{"formula": "ScBS3", "sg": "R-3c, No. 167", "xc": "MACE-MPA-0 (machine-learned potential)", "elastic constant C44 [GPa]": 29.12, "highest zone-centre vibration of the computed cell [cm⁻¹]": 731.5, "Poisson's ratio (Hill average)": 0.320, "longitudinal speed of sound in a polycrystal [km/s]": 6.649, "transverse speed of sound in a polycrystal [km/s]": 3.424, "elastic Debye temperature [K]": 425.7}
{"formula": "FeMnS2O8", "sg": "C2/m, No. 12", "xc": "HSE06 hybrid DFT", "net magnetic moment [μB/atom]": 0.8}
{"formula": "Mo3WS3Se5", "sg": "P3m1, No. 156", "case": "arsenic-on-sulfur substitution (As_S) (site 3 of 3), substitution level 1/9", "xc": "DFT-LDA", "remark": "doubtful: it includes the strain energy of another functional's geometry", "substitution energy [eV]": 1.8}
{"formula": "TiZrNb2O8", "sg": "I4/mmm, No. 139", "xc": "GGA-PBEsol", "remark": "doubtful", "density of states within about 0.4 eV of the Fermi level [states/eV per atom]": 0.603, "spin polarisation near the Fermi level [%]": 20.36}
{"formula": "CdSe", "sg": "Fm-3m", "xc": "PBEsol+D3(BJ)", "remark": "doubtful", "density of states within about 0.2 eV of the Fermi level [states/eV per atom]": 0.207}
{"formula": "Ag2Sr", "sg": "Imma, No. 74", "case": "(110) surface, film thickness 10.3 Å", "xc": "RPBE", "work function [eV]": 3.0}
{"formula": "Sb2Se2Te", "case": "2D form, biaxially strained in-plane by -1.6%", "xc": "HSE06 hybrid DFT", "calculated widest gap near the Fermi level [eV]": 1.065, "calculated gap between filled and empty levels [eV]": 1.065}
{"formula": "ScSbSeTe2", "sg": "Cm, No. 8", "xc": "PET-OMat-S+D3(BJ) (machine-learned potential)", "volume [Å³/atom]": 27}
{"formula": "cubic ZnSe", "case": "(110) surface, film thickness 10.0 Å", "xc": "SevenNet-l3i5 (machine-learned potential)", "surface energy [J/m2]": 0.4, "experiment": "surface energy 0.6 J/m² ((110) face, fracture energy, fracture experiments)"}
{"formula": "WNbS3Te", "sg": "P3m1, No. 156", "case": "neutral sulfur monovacancy (V_S) (site 3 of 3), 24 atoms per supercell", "xc": "rev-vdW-DF2", "remark": "doubtful", "density of states within about 0.4 eV of the Fermi level [states/eV per atom]": 0.586}
{"formula": "NiCo3YB", "sg": "P6/mmm, No. 191", "xc": "SevenNet-l3i5 (machine-learned potential)", "bulk modulus [GPa]": 170}
{"formula": "CrB-type CaSi", "sg": "Cmcm", "case": "(100) surface, 9.0 Å film", "xc": "DFT-LDA", "density of states within about 0.2 eV of the Fermi level [states/eV per atom]": 0.551}
{"formula": "CuAl", "sg": "R-3m", "case": "(11-20) surface, 5.5 Å film", "xc": "r2SCAN meta-GGA", "surface energy [J/m2]": 1.3}
{"formula": "InAgCs2Cl6 double perovskite", "sg": "Fm-3m, No. 225", "xc": "GGA-PBEsol", "remark": "doubtful", "static dielectric constant": 10}
{"formula": "PbInNb6", "sg": "Pm-3, No. 200", "xc": "r2SCAN meta-GGA", "density of states within about 0.4 eV of the Fermi level [states/eV per atom]": 1.187, "highest zone-centre vibration of the computed cell [cm⁻¹]": 195.2, "energy of mixing from Nb3Pb and Nb3In in the Pm-3n structure [meV/atom]": 2.323}
{"formula": "Sc2InN3", "sg": "P-3m1", "case": "(10-10) surface, 8.4 Å film", "xc": "RPBE", "calculated band gap [eV]": 0.4}
{"formula": "rock-salt TiN", "sg": "Fm-3m, No. 225", "case": "(110) surface, film thickness 4.5 Å", "xc": "PET-OMat-S (machine-learned potential)", "surface energy [J/m2]": 2.8}
{"formula": "Nb2Sc2Sr3BaO12", "sg": "P4mm, No. 99", "xc": "GGA-PBE", "remark": "doubtful", "mean electron effective mass [m_e]": 0.44}
{"formula": "SnGe2W3O15", "sg": "Cm, No. 8", "xc": "SevenNet-l3i5 (machine-learned potential)", "bulk modulus [GPa]": 150}
{"formula": "InSb2Se4Br", "sg": "C2/m, No. 12", "xc": "PBE+D3(BJ)", "lattice constant a [Å]": 20.67, "lattice constant b [Å]": 4.011, "lattice constant c [Å]": 11.84, "density [g/cm³]": 5.803, "mean distance to the nearest neighbour [Å]": 2.688, "β of the conventional cell [°]": 118.5, "experiment": "a = 20.772, b = 4.002, c = 11.939 Å (293 K, X-ray diffraction, on the paper's own axes)"}
{"formula": "Ta2AsP", "sg": "Imm2", "case": "(010) surface, 5.1 Å film", "xc": "GGA-PBE", "work function [eV]": 4.2}
{"formula": "khatyrkite (CuAl2)", "case": "(101) surface, film thickness 7.5 Å", "xc": "WC", "remark": "doubtful: it includes the strain energy of another functional's geometry", "surface energy [J/m2]": 1.3}
{"formula": "SnVH", "sg": "P-6m2, No. 187", "xc": "MACE-MPA-0 (machine-learned potential)", "remark": "doubtful: it relaxed to a cell whose proportions differ from the given one's by over 8%; without LO-TO splitting", "highest zone-center phonon frequency [cm-1]": 1226}
{"formula": "zinc-blende GaN", "sg": "F-43m, No. 216", "case": "neutral nitrogen monovacancy (V_N), 32-atom host supercell, N-rich regime", "xc": "DFT-LDA", "formation energy [eV]": 4.4}
{"formula": "cotunnite-type BaCl2", "case": "(010) surface, film thickness 9.4 Å", "xc": "r2SCAN meta-GGA", "surface energy [J/m2]": 0.3}
{"formula": "monoclinic InGaO3", "sg": "C2/m", "case": "(001) surface, 11.8 Å film", "xc": "GGA-PBEsol", "ionization energy [eV]": 6.6}
{"formula": "Al3GaO6", "sg": "Cm", "case": "Zn substituting for Al (site 1 of 3), 1 in 9", "xc": "GGA-PBEsol", "substitution energy [eV]": 6.1}
{"formula": "MgSO4", "sg": "Pnma, No. 62", "xc": "PBE0@PBE", "calculated widest gap near the Fermi level [eV]": 8.575, "calculated gap between filled and empty levels [eV]": 8.575}
{"formula": "orthorhombic Sb2Se3", "sg": "Pnma, No. 62", "case": "arsenic-on-selenium substitution (As_Se) (3-fold site), substitution level 1/24", "xc": "r²SCAN+D3(BJ)", "substitution energy [eV]": 1.4}
{"formula": "MoSSe", "sg": "P3m1", "case": "neutral S vacancy (site 4 of 4), 36-atom cell, from the pure elements", "xc": "DFT-LDA", "remark": "doubtful: it includes the strain energy of another functional's geometry", "formation energy [eV]": 3.5}
{"formula": "TiCo", "case": "film, in (110) orientation,, ≈12-Å-thick layer", "xc": "GGA-PBEsol", "calculated band gap [eV]": 0.0}
{"formula": "In2Mg2Ba4Si3Ge", "sg": "Fmm2, No. 42", "xc": "PET-MAD-S 1.6 (machine-learned potential)", "bulk modulus [GPa]": 40}